C14 Laves phase Li2Ca (P63/mmc)
functional: r2SCAN
atomic volume: 28.4 Å³/atom
expt.: volume = 28.97 Å³/atom (diffraction)

C₂₂H₂₄O₆S₂ (#2)
functional: r2SCAN+rVV10
atomic volume: 9.0 Å³/atom

CaGa₂Bi₂ (#166)
functional: r2SCAN+rVV10
atomic volume: 29.5 Å³/atom

TiVMnN (#107)
functional: r2SCAN
atomic volume: 11.6 Å³/atom

Be₃Fe₄Si₃O₁₂Se (#3)
functional: r2SCAN+U
atomic volume: 12.3 Å³/atom
expt.: Be3Fe4Si3O12Se (P-43n): volume = 12.36 Å³/atom (diffraction)

Rh₄Ir₅ (#71)
functional: r2SCAN
atomic volume: 14.0 Å³/atom

RbSrBr₂Cl (#63)
functional: r2SCAN+rVV10
atomic volume: 34.3 Å³/atom

BaNi₂Sn₂ (#12)
functional: r2SCAN
atomic volume: 23.4 Å³/atom